{"compound": "CdZnCu4Si2S4Se4", "space_group": "P1, no. 1", "system": "under uniaxial strain of -1% in the [010] direction", "method": "r2SCAN", "volume [Å³ per atom]": 20.0}
{"compound": "AlInBSb3", "space_group": "Cm, no. 8", "system": "Cm-ordered, unlike-pair fraction 57%", "method": "PBEsol", "energy relative to the Cm order with 71% unlike pairs [meV/atom]": 6.209}
{"compound": "NbCsCl3", "space_group": "P63/mmc, no. 194", "method": "PBEsol+SOC", "remark": "doubtful: the k-mesh, or the interpolation on it, may be too coarse", "density of states within about 0.2 eV of the Fermi level [states/eV per atom]": 0.095}
{"compound": "Ag3AlGa2S6", "space_group": "P31c", "system": "+2.4% uniaxial strain along [11-20], other dimensions held", "method": "r2SCAN", "hole mass (harmonic mean over directions) [m_e]": 0.676, "energy relative to the unstrained cell [meV/atom]": 3.211, "uniaxial stress, positive in tension [GPa]": 2.142}
{"compound": "CoUBa2O6", "space_group": "Fm-3m, no. 225", "lab value": "a = 8.374 Å (experimental value quoted from Galasso)", "method": "PBEsol", "density [g/cm³]": 7.843, "mean distance to the nearest neighbour [Å]": 2.229, "lattice constant a [Å]": 8.269, "mean distance from the Co site to its 4 nearest neighbours [Å]": 2.051}
{"compound": "Fe7Pt", "space_group": "Cmmm", "method": "PBEsol", "density [g/cm³]": 10.37, "mean distance to the nearest neighbour [Å]": 2.408, "lattice constant a [Å]": 2.856, "lattice constant b [Å]": 4.134, "lattice constant c [Å]": 15.89, "mean distance from the Pt site to its 8 nearest neighbours [Å]": 2.560}
{"compound": "beta-ZnNi", "space_group": "Pm-3m, no. 221", "lab value": "volume 12.30 Å³/atom (diffraction)", "method": "HISS", "volume [Å³ per atom]": 11.6}
{"compound": "ZrPd2Al", "space_group": "P63/mmc", "method": "PBEsol", "formation energy [eV per atom]": -0.85}